Ca2AuGa7 [P4mm] by DFT (r2SCAN) → Ca 3d contribution to N(E$_{F}$) in states per eV per Ca atom 0.16, Au 5d contribution to N(E$_{F}$) in states per eV per Au atom 0.057, Ga 4s contribution to N(E$_{F}$) in states per eV per Ga atom 0.040, Ga 4p contribution to N(E$_{F}$) in states per eV per Ga atom 0.18
Cr$_{8}$FeZn$_{3}$S$_{16}$ [R3m] by r²SCAN shifted to the HSE06 gap → n$_{o}$(589 nm) 3.31, real part of the refractive index for E ∥ c at 589 nm 3.18
BiSc(PO4)2 [P-3m1] by DFT (r2SCAN) → shortest P–O bond length 1.52 angstrom, shortest Sc–O bond length 2.07 angstrom, shortest Bi–O bond length 2.50 angstrom
SnPt$_{3}$Ni [Pnma] by DFT (r2SCAN) → Ni magnetic moment 0.97 μ_B
La$_{2}$OS$_{2}$ [Cmc2$_{1}$] by DFT (r2SCAN) → volume 23.2 Å3/atom
La$_{2}$S$_{3}$O$_{12}$ [C2/c] by DFT (r2SCAN) → conduction-band density-of-states effective mass 17 m_e, electron effective density of states (Nc) at 300 K 1.7e+21 cm⁻³, energy offset of the second conduction band from the first 0.00 eV, m$_{h}$ 12 m_e, hole DOS effective mass 14 m_e, hole effective density of states (Nv) at 300 K 1.3e+21 cm⁻³
AlGaMgTe$_{4}$ [I$\bar{4}$] by hybrid DFT (HSE06) → calculated bandgap energy 2.16 eV
NiTa$_{4}$Si [P4/mcc] by DFT (r2SCAN) → 5d-projected electron count per Ta site in the occupied bands 4.1, E$_{F}$-referenced center of mass of the occupied Ta 5d partial DOS -2.29 eV, 3d-projected electron count per Ni site in the occupied bands 8.7, E$_{F}$-referenced center of mass of the occupied Ni 3d partial DOS -2.94 eV, 3p-projected electron count per Si site in the occupied bands 3.0, E$_{F}$-referenced center of mass of the occupied Si 3p partial DOS -4.33 eV
RbUBr4 [C2/c] by r²SCAN+U → U-projected spin moment magnitude from a calculation with spin-orbit coupling 2.60 μ_B, total spin mag. moment incl. SO coupling 2.91 μB per formula unit
MnMgP$_{2}$O$_{7}$ [P2$_{1}$/c] by r²SCAN+U → shear modulus of elasticity 56.6 GPa, Young's modulus (Y) 146 GPa, Poisson ratio (ν) 0.29, mass density 3.35 g cm⁻³, incompressibility K 116 GPa, universal elastic anisotropy index 0.50
CsNH2SO3 [Pnma] by hybrid DFT (HSE06) → calculated E$_{g}$^dir 7.07 eV, calculated band-gap energy (incl. SOC) 7.05 eV
montroydite (HgO) by r²SCAN+rVV10 → volume 16.0 Å3/atom; vs lab value: volume 16.07 Å³/atom (diffraction)
PuHgRbTe$_{3}$ [P2$_{1}$/m] by r²SCAN+rVV10 → magnetic moment 0.83 Bohr magnetons per atom
CoMnP [Pnma] by DFT (r2SCAN) → colour parameter L* 77, CIE a* -1, CIELAB b* -1, CIELAB chroma C* 1
Zn$_{3}$CuHf$_{2}$ [Fmmm] by DFT (r2SCAN) → N(E$_{F}$) including spin-orbit coupling 0.67 per eV per atom, cohesive energy with SOC 3.62 eV/atom
SnRh$_{2}$Sc [P4/mmm] by DFT (r2SCAN) → mean interband ε″ (800–2500 nm) 20
NpMnKTe$_{3}$ [P2$_{1}$/m] by r²SCAN+rVV10 → magnetic moment 0.00 Bohr magnetons per atom
Y4AlSe2 [Cmcm] by r²SCAN+rVV10 → mean interband ε″ (800–2500 nm) 22
AlInPd$_{4}$La$_{2}$ [P$\bar{3}$m1] by DFT (r2SCAN) → mean net atomic charge of La from Bader analysis 1.55 e, mean net atomic charge of Pd from Bader analysis -1.13 e, mean net atomic charge of In from Bader analysis 0.28 e, mean net atomic charge of Al from Bader analysis 1.13 e
Nb$_{2}$EuRb$_{2}$O$_{7}$ [I4/mmm] by DFT (r2SCAN) → formation energy per atom -2.86 eV/atom
Ti2NiPtGe2 [Pm] by r²SCAN shifted to the HSE06 gap → calculated E$_{onset}$ − E$_{g}$ 0.76 eV, direct absorption onset at α = 10 μm⁻¹ 1.81 eV, direct absorption coefficient at 589 nm 30 per μm, photovoltaic efficiency limit of a 0.5 μm film from direct optical transitions 13.4 %
Ca4RhIn [C2/c] by DFT (r2SCAN) → ħω_p (intraband, unscreened) 2.34 eV, minimum Drude plasma frequency over polarization directions 2.09 eV, lowest-energy plasmon 8.55 eV, plasmonic figure of merit −ε′/ε″ at 633 nm 0.66, solar energy absorption of an opaque layer 40 %, T$_{vis}$ of a 10 nm film 41 %
In$_{3}$SbSe$_{6}$ [P2$_{1}$/m] by r²SCAN+rVV10 shifted to the HSE06 gap → static refractive index n(0) 3.52, high-frequency dielectric constant 12.4, index of refraction at 589 nm 4.06, birefringence in the long-wavelength limit 0.344, birefringence at a wavelength of 589 nm 0.660, direct absorption onset at α = 1 μm⁻¹ 1.41 eV
NiNa$_{2}$S$_{2}$ [Cmc2$_{1}$] by hybrid DFT (HSE06) → calculated E$_{g}$^dir 2.92 eV, calculated band-gap energy (incl. SOC) 2.39 eV